Calculated properties

Crystal; Space group; Case; Functional; Remark; Result; lab value
Ag3 Ge1 S4; Pmn2_1, #31; -; GAM; -; DOS within ~0.4 eV of E_F 0.652 states/eV per atom; -
Ba2 Cu1 Pt1 Zn6; R-3m, #166; Ga_Zn center, substituted fraction x = 1/18; DFT (r2SCAN); -; "a-axis lattice constant 6.628 Å; c-axis length 17.25 Å; average distance from the impurity site to the 6 nearest atoms 2.676 Å; change in average atomic volume 0.051 %"; -
Fe2 Hf1 Ni3; Imm2, #44; -; DFT (PBEsol); -; "energy of mixing ΔE_mix (reference states: HfFe5 and HfNi5, both in space group F-43m) 48.77 meV/atom; Poisson's ratio ν_H in the Hill approximation 0.301; longitudinal acoustic velocity (polycrystalline average) 5.516 km s⁻¹; S-wave velocity of the polycrystalline material 2.942 km s⁻¹; Debye temperature from elastic constants 424.7 K"; -
ordered In0.4Ga0.6P0.8Sb0.2; Cm, #8; Se_P center (site 4 of 4), substituted fraction x = 1/12; PET-OMat-S (machine-learned potential); -; substitution energy E_sub -0.13 eV; -
C3 Hf3 N4 Ti4; I4mm, #107; -; r²SCAN+SOC; doubtful: it includes the strain energy of another functional's geometry; formation enthalpy -1.55 eV atom⁻¹; -
Mo3 Si4 Ti2; P2_1/c, #14; Bi_Si center (next to 4 Mo, 1 Si and 4 Ti), substituted fraction x = 1/16; vdW-DF2; -; DOS within ~0.4 eV of E_F 0.751 states/eV per atom; -
Mg3 Pd2 Pt1 Y3; P-62m, #189; (10-10) surface, 12.6 Å thin film; DFT (r2SCAN); -; surface energy per unit area 1.22 J m-2; -
Au2 Ba1 Mg1; R-3m, #166; (10-10) surface, 8.1 Å thin film; DFT (PBEsol); -; DOS within ~0.2 eV of E_F 0.476 states/eV per atom; -
ordered Zr0.25Ti0.75Te2; R-3m, #166; 2D sheet, 2 layers thick; rVV10; -; work function Φ 5.03 eV; -
Co4 Ga3 Hf2; C2/m, #12; (110) surface, 11.1 Å thin film; DFT (PBEsol); -; calculated electronic band gap 0.00 eV; -
platinum disulphide (PtS2); Pbca, #61; 2D sheet, 4 layers thick; rev-vdW-DF2; -; CBM depth below vacuum 4.27 eV; -
Al2 Ga2 In2 N3 P3; Pmm2, #25; -; DFT (r2SCAN); -; "DOS within ~0.4 eV of E_F 0.065 states/eV per atom; energy of mixing ΔE_mix (reference states: InGaAlN3 and InGaAlP3, both in space group Pmm2) 229.5 meV/atom"; -
La5Pt2Sn; Fmmm; K substituting for La (3-fold site), 1 in 20; DFT (r2SCAN); -; DOS within ~0.4 eV of E_F 0.926 states/eV per atom; -
ordered FrBr0.4I0.6; C2/m, #12; (110) surface, 15.2 Å thin film; HSE12; -; IP 6.01 eV; -
TiSbTe; Immm; -; DFT (PBEsol); -; V/N 22.4 Å^3/atom; -
Pd6 Ti1 Y1; Pmm2, #25; -; HSE12s; -; V/N 16.1 Å^3/atom; -
Pd14 Sc1 Zn1; P4/mmm, #123; neutral V_Pd center (site 5 of 5), relative to the pure elements, supercell of 32 atoms; MS-PBEl; doubtful: it includes the strain energy of another functional's geometry; E_form 1.44 eV; -
C1 N1 Sc4; C2/m, #12; -; MACE-MPA-0 (machine-learned potential); without LO-TO splitting; maximum zone-center phonon frequency (no LO-TO splitting) 504 1/cm; -
Cd2Zn4SSe5; Cm; -; hybrid DFT (HSE06); -; V/N 24.4 Å^3/atom; -
Cu1 Mg1 P1; P6_3mc, #186; (10-10) surface, 3.4 Å thin film; DFT (PBEsol); -; surface energy per unit area 1.23 J m-2; -
I6 K1 Sc1 Tl2; R3, #146; neutral V_Tl center (site 1 of 2), supercell of 30 atoms; DFT (r2SCAN); -; "average outward breathing displacement of the defect's nearest neighbours -0.008 Å; maximum atomic displacement in the host lattice 0.645 Å"; -
zirconium(IV) molybdate (ZrMo2O8); P-3m1, #164; Cu_Mo center, x_Cu = 25%; MVS; -; "net spin magnetisation per cell 5.005 μB; maximum local spin moment 1.190 μB"; -
As3 Ga2 In4 P3; P-4m2, #115; neutral V_As center (next to 4 In), relative to the pure elements, supercell of 24 atoms; DFT (r2SCAN); -; E_form 2.80 eV; -
CoSb2-type iridium dinitride; -; -; DD-r²SCANH; -; "calculated largest energy gap near the Fermi level 0.829 eV; calculated HOMO-LUMO energy gap ΔE_HL 0.829 eV"; -
MgCdSSe; Pm; (010) surface, 10.4 Å film; DFT (PBEsol); -; CBM depth below vacuum 4.00 eV; -
AgGaO2; Pna21; Al substituting for Ga, 1 in 8; DFT (PBEsol); -; substitution energy E_sub -2.81 eV; -
zincblende indium monophosphide; -; Mo_In center, substituted fraction x = 1/16; B1WC; doubtful: the run may have ended in a false, metastable or unconverged electronic or spin state; "calculated largest energy gap near the Fermi level 0.565 eV; calculated HOMO-LUMO energy gap ΔE_HL 0.000 eV"; undoped InP (F-43m): band gap 1.35 eV (300 K)
Ga5N2As3; C2; neutral O interstitial, 30-atom cell; DFT (r2SCAN); -; maximum atomic displacement in the host lattice 0.401 Å; -
Co1 Cu1 Ni2; I-4m2, #119; neutral V_Ni center (site 1 of 2), supercell of 36 atoms; DFT (r2SCAN); -; "DOS within ~0.4 eV of E_F 0.923 states/eV per atom; spin polarisation of the electronic states near the Fermi level -68.11 %; net spin magnetisation per cell 28.5 μB; maximum local spin moment 2.059 μB"; -
F6 Pd1 Zn2; P-31m, #162; neutral H_i center, supercell of 27 atoms; DFT (r2SCAN); doubtful: a missing or small moment may come from starting with too little spin, or none; DOS within ~0.4 eV of E_F 0.452 states/eV per atom; -
Ruddlesden-Popper dibarium stannate; -; -; DFT (r2SCAN); -; V/N 16.5 Å^3/atom; volume 16.17 Å³/atom (diffraction)
MgCd5Te6; Cm; (010) surface, 13.7 Å film; DFT (PBEsol); -; IP 5.40 eV; -